compound & symmetry & case & expt. & theory & remark & result \\
\hline
(011)-oriented orthorhombic TiFe₅ surface & Cmmm, No. 65 & - & - & r2SCAN & - & specific surface energy 2.56 J/m² \\
Ba5V5O14 & Cm & - & - & r²SCAN+rVV10 & - & net spin moment 0.04 μB/atom \\
rhombohedral magnesium gallium selenide & R-3m, No. 166 & - & band gap = 2.2 eV (290 K, optical absorption) & HSE06 & - & calculated band gap 1.15 eV \\
SnF4 & I4/mmm & - & formation enthalpy = -1188 kJ/mol (298.15 K) & r2SCAN & - & ΔEf -2.62 eV/atom \\
orthorhombic TaMo₂ & Fmmm, No. 69 & - & - & r2SCAN & - & K0 249 GPa \\
monoclinic Ba₈ZnSn₇O₁₆ & Cm, No. 8 & - & - & r²SCANh & - & ΔEf -2.18 eV/atom \\
rhombohedral Gd₁₆Bi₁₅AlO₄₈ & R3, No. 146 & - & - & r2SCAN & - & volumetric mass density 8.61 g/cm3; E_compound − E_competing phases 107 meV atom⁻¹; cohesive energy per atom 5.47 eV/atom \\
(110)-oriented orthorhombic La₄NiO₈ surface & Cmmm, No. 65 & NSP calculation & - & r²SCAN+U+rVV10 & - & specific surface energy 1.09 J/m² \\
SrV3O8 & C2/m & - & - & r²SCAN+U & the magnetic order is undecided & largest site-resolved magnetic moment 0.77 μB; volume magnetization μ0M 0.07 T; magnetic energy difference ΔE = E_other − EFM (lowest-energy other order) 0.0 meV per magnetic atom \\
monoclinic LaYSc₂Te₆ & P2₁/c, No. 14 & - & - & r²SCAN+rVV10 & - & net spin moment 0.00 μB/atom \\
MoNi3 & Pmmn & - & - & r²SCAN+rVV10 & - & K0 263 GPa \\
(001)-oriented triclinic AgMg₄Ti₅O₁₆ surface & P1, No. 1 & - & - & r2SCAN & may be polar & specific surface energy 0.89 J/m² \\
(001)-oriented tetragonal Ti₃NiZn₂ surface & P4mm, No. 99 & NSP calculation & - & r²SCAN+rVV10 & - & specific surface energy 2.05 J/m² \\
trigonal CaAg₄MgS₄ & P-3m1, No. 164 & - & - & r2SCAN & - & rigidity modulus 24 GPa; Young modulus 66 GPa \\
MnNi6As & P4/mmm & - & - & r2SCAN & - & elongation ratio of the Wulff shape 1.08; flatness of the crystal's equilibrium form 1; percentage area of the main crystallographic form in the equilibrium habit 51 %; surface energy weighted by Wulff facet area fractions 1.85 J/m²; ΔEf (5 nm particle) 0.001 eV/atom; equilibrium crystal shape (ECS) sphericity Ψ 0.94 \\
triclinic Sc₇NbMo₁₂O₄₈ & P1, No. 1 & - & - & HSE06 & - & calculated smallest direct band-gap energy Eg,dir 0.67 eV \\
hexagonal Hf₃Se₄ & P6₃/m, No. 176 & - & - & r2SCAN & - & rigidity modulus 39 GPa; Young modulus 99 GPa \\
trigonal WIr₁₁ & P-3m1, No. 164 & NSP calculation & - & r2SCAN & - & ΔEf -0.10 eV/atom \\
monoclinic CuSn₂As₃ & Cc, No. 9 & - & - & r²SCAN+rVV10 & - & ΔEf -0.09 eV/atom \\
Na3AsS3 & P213 & - & - & HSE06 & - & calculated smallest direct band-gap energy Eg,dir 3.52 eV; calculated electronic band gap Eg with SOC included 3.41 eV \\
(0001)-oriented hexagonal NdAg₂Zn₃ surface & P6/mmm, No. 191 & sites: 1 & - & RPA, on RPBE's structures & - & RPA adsorption energy of H -0.10 eV; E_ads^RPA(OH) -0.63 eV; RPA relative adsorption energy Ead(H) − Ead(OH) 0.53 eV \\
hexagonal SrCo₆O₁₁ & P6₃/mmc, No. 194 & - & - & r2SCAN & - & volumetric mass density 6.09 g/cm3; E_compound − E_competing phases -4 meV atom⁻¹; cohesive energy per atom 4.94 eV/atom \\
(321)-oriented cubic Li₄Pd₃Ga surface & Im-3m, No. 229 & - & - & r2SCAN & - & specific surface energy 0.96 J/m² \\
monoclinic Ag₂MgMnO₄ & P2/m, No. 10 & - & - & r²SCAN+U & - & ΔEf -1.61 eV/atom \\
Ca7AgV8O16 & C2 & - & - & r2SCAN & - & ΔEf -2.58 eV/atom \\
(210)-oriented orthorhombic TiNbAs surface & Pnma, No. 62 & - & - & the study of adsorption in HSE06 (starting from r²SCAN's structures) & - & DFT-HSE06 adsorption energy of atomic oxygen -2.55 eV \\
tetragonal ordered Mg₀.₅Hg₀.₅Se & I-42d, No. 122 & - & - & HSE06 & - & ΔEf -0.86 eV/atom \\
orthorhombic Ba₂SrPd & Pnma, No. 62 & - & - & r2SCAN & the magnetic order is undecided & net spin moment 0.04 μB/atom \\
(0001)-oriented hexagonal SrCu₂Al₃ surface & P6/mmm, No. 191 & - & - & r2SCAN & - & r2SCAN-calculated energy of nondissociative adsorption of H₂O -0.70 eV \\
monoclinic Ta₂Nb₅W₅ & C2/m, No. 12 & - & - & r2SCAN & - & ΔEf -0.04 eV/atom \\
Ta2NbTe6 & C2/m & (20-1) surface & - & vdW-DF3-opt2 & - & work function 5.03 eV \\
Ti3CBi & Pm-3m & (111) surface & - & r²SCAN+rVV10 & - & work function 4.30 eV \\